At the LDA level, In2ZnTi2Zr [I4/mmm] shows a mean atomic volume of 18 A^3/atom.
According to PET-OMat-S (machine-learned potential), PbSnNi6 [Cmmm] has a mean atomic volume of 13 A^3/atom.
At the SevenNet-0 (machine-learned potential) level, Al2Au3Ta [P4/mmm] shows a mean atomic volume of 17 A^3/atom.
At the r2SCAN level, Zn2Cu4Y [I4/mmm] ((001) biaxial strain, ε = +0.75%) shows a mean atomic volume of 15 A^3/atom.
According to r2SCAN, In4PAs2Sb [Pmm2] has a mean atomic volume of 29 A^3/atom.
At the rMS-RPBEl level, Ba2As [I4/mmm] shows a mean atomic volume of 39 A^3/atom. Measurements on it find a volume of 38.07 Å³/atom (diffraction).
According to r2SCAN+D3(BJ)-ATM, Al2In3Sb2As3 [R3m] (uniaxially strained by -1% along [1-100]) has a mean atomic volume of 28 A^3/atom.
At the r2SCAN level, B1 HfN shows a mean atomic volume of 11 A^3/atom. Experimentally, it has a volume of 11.53 Å³/atom (diffraction).